Simulation summary

With PET-OMAD-S (machine-learned potential), we obtain for Ge₃Si (P-6m2, #187) (ε_[0001] = -1%, uniaxial) (remark: without LO-TO splitting) a top zone-centre optical mode of 450 cm⁻¹. Calculations on GaInP₂ (P-4m2, #115) (at the lattice parameters of InGaAs₂) with PBE (remark: without LO-TO splitting) yield a top zone-centre optical mode of 279 cm⁻¹. Experiment gives unstrained GaInP2 (alloy, F-43m) a highest zone-centre phonon of 372 cm⁻¹ (infrared transmission). With PBEsol, we obtain for L10 FeNi (P4/mmm, #123) (ε_[001] = +1.6%, uniaxial) (remark: without LO-TO splitting) a top zone-centre optical mode of 291 cm⁻¹. Calculations on Hg₂MgSeTe₂ (P3m1, #156) with r2SCAN (remark: without LO-TO splitting) yield a top zone-centre optical mode of 291 cm⁻¹. With Tersoff (force field), we obtain for SiGe (P3m1, #156) (-0.75% equibiaxial strain in (0001)) (remark: without LO-TO splitting) a top zone-centre optical mode of 505 cm⁻¹. Experimentally, Si0.5Ge0.5 (diamond-type random alloy, Fd-3m) has a highest zone-centre phonon of 490 cm⁻¹ (film, 300 K, Raman scattering). Calculations on Cr₂Ta (P6₃/mmc, #194) with PBEsol (remark: without LO-TO splitting) yield a top zone-centre optical mode of 397 cm⁻¹. With PET-OMat-S (machine-learned potential), we obtain for Sn₂MnBa (I4/mmm, #139) (remark: without LO-TO splitting) a top zone-centre optical mode of 208 cm⁻¹. Calculations on hexagonal diamond Si (P63/mmc) (+1% uniaxial strain along [1-100], other dimensions held) with PBEsol (remark: without LO-TO splitting) yield a top zone-centre optical mode of 499 cm⁻¹. Measurements on unstrained Si (4-layer polytype, P63/mmc) find a highest zone-centre phonon of 516 cm⁻¹ (powder, Raman at room temperature). With LDA, we obtain for AlGaInP₃ (P3m1, #156) (remark: without LO-TO splitting) a top zone-centre optical mode of 444 cm⁻¹. Calculations on Zn₅S₂Se₂Te (I-4m2, #119) (ε_[001] = +3%, uniaxial) with PBEsol (remark: without LO-TO splitting) yield a top zone-centre optical mode of 303 cm⁻¹. With vdW-DF2, we obtain for SnCuO₂ (P4mm, #99) (remark: without LO-TO splitting) a top zone-centre optical mode of 455 cm⁻¹. With GFN1-xTB (tight binding), we obtain for Si₂CGe (P3m1, #156) (ε_[0001] = -3.6%, uniaxial) (remark: without LO-TO splitting) a top zone-centre optical mode of 708 cm⁻¹.